Crystal & Symmetry & Case & Theory & Result & experiment \\
\hline
(110) zinc-blende InN surface & - & t$_{film}$ = 7.1 Å & PBE & CBM depth below vacuum 4.65 eV & InN (P63mc): electron affinity 5.8 eV (approximate) \\
hexagonal InS & P6$_{3}$/mmc & sheet, 2 layers thick & HSE06@PBE & calculated E$_{gap}$ 2.18 eV & bulk InS (orthorhombic, Pnnm): band gap 2.11 eV (single crystal, 10 K, optical absorption) \\